Simulation summary

cubic NbRh3B (No. 221) was studied in GGA-PBEsol, where its volume equals 13.3 Å³/atom. Within GGA-PBEsol, orthorhombic Y2CuGe6 (No. 38) (+2% uniaxial strain along [010]) is found to have a volume of 19.1 Å³/atom. Within vdW-DF3-opt2, hexagonal Sr6Ca6SnSi5 (No. 174) (-1.5% biaxial strain in the (0001) plane) is found to have a volume of 29.6 Å³/atom. Within LDA, tetragonal MgZrN2 (No. 141) is found to have a volume of 11.1 Å³/atom. namansilite (NaMnSi2O6) (spins ferromagnetic) was studied in r²SCAN, where its volume equals 10.6 Å³/atom. In the lab, NaMnSi2O6 (C2/c) shows a volume of 10.60 Å³/atom (diffraction). Within HISS, tetragonal Mn4FePtCo4 (No. 99) (remark: doubtful) is found to have a volume of 14.4 Å³/atom. Within GGA-PBEsol, tetragonal Sn3C2 (No. 119) is found to have a volume of 18.2 Å³/atom. Within rev-vdW-DF2, Pd3TiTeSe7 (Cm) is found to have a volume of 21.4 Å³/atom. monoclinic MoPdTe4 (No. 8) was studied in rev-vdW-DF2, where its volume equals 25.0 Å³/atom. Within r²SCAN, V3NbAl2N2 (P3m1) is found to have a volume of 12.1 Å³/atom. rhombohedral ZnMn2CrO6 (No. 146) (-0.75% biaxial strain in the (0001) plane) was studied in GGA-PBEsol, where its volume equals 9.5 Å³/atom. Within SevenNet-l3i5+D3(BJ) (machine-learned potential), monoclinic ordered Al0.5Ga0.5Te (No. 8) (+3% biaxial strain in the (001) plane) is found to have a volume of 31.6 Å³/atom. orthorhombic RuIrNi2Al4 (No. 25) was studied in GGA-PBEsol, where its volume equals 12.6 Å³/atom. tongbaite (Cr3C2) (at 3 GPa) was studied in MACE-MPA-0 (machine-learned potential), where its volume equals 8.5 Å³/atom. In experiments on Cr3C2 (Pnma) at ambient pressure, the volume is 8.98 Å³/atom (diffraction). tetragonal Zr2NbSi2 (No. 127) (-3.6% uniaxial strain along [110]) was studied in r²SCAN, where its volume equals 17.5 Å³/atom. Within GFN1-xTB (tight binding), epsilon-CoSi (+1.5% biaxial strain in the (110) plane) is found to have a volume of 11.7 Å³/atom. monoclinic Ir4Mn (No. 12) (at 8 GPa) was studied in GGA-PBEsol, where its volume equals 13.3 Å³/atom. tetragonal La2Fe2O3S2 (No. 139) (+2.4% uniaxial strain along [110]) was studied in GGA-PBEsol, where its volume equals 15.6 Å³/atom. Within MACE-MPA-0 (machine-learned potential), tetragonal LaZrPd6 (No. 123) is found to have a volume of 17.7 Å³/atom. Within GGA-PBEsol, rhombohedral Be3CdHg3S7 (No. 160) (-0.5% uniaxial strain along [0001]) is found to have a volume of 20.1 Å³/atom. monoclinic C6H6S6 (No. 14) (at 1.5 GPa) was studied in rVV10, where its volume equals 12.4 Å³/atom. As measured, C6H6S6 (P21/c) at ambient pressure has a volume of 13.81 Å³/atom (293 K, diffraction). Within r²SCAN, monoclinic PtAuO2 (No. 10) (-2% uniaxial strain along [001]) is found to have a volume of 14.1 Å³/atom. tetragonal MgHg2ZnTe4 (No. 82) was studied in MACE-MPA-0 (machine-learned potential), where its volume equals 34.5 Å³/atom. rhombohedral TlCrF6 (No. 148) (+1.5% biaxial strain in the (0001) plane) was studied in GGA-PBEsol, where its volume equals 13.7 Å³/atom.